Computed values

HSE run on ZrB12 (space group Fm-3m) finished: energy of formation = -0.22 eV/atom
GGA-PBE run on hexagonal perovskite Ta₄Ba₅O₁₅ (remark: of the electrons alone, at long wavelengths) finished: refractive index = 2.17, birefringence = 0.119
vdW-DF3-opt2 run on iron trigallide (space group P4₂/mnm) finished: volume = 15.8 Å³/atom; vs experiment: volume 16.12 Å³/atom (diffraction)
BLYP run on perovskite potassium zinc fluoride finished: volume = 14.4 Å³/atom; vs experiment: volume 13.29 Å³/atom (diffraction)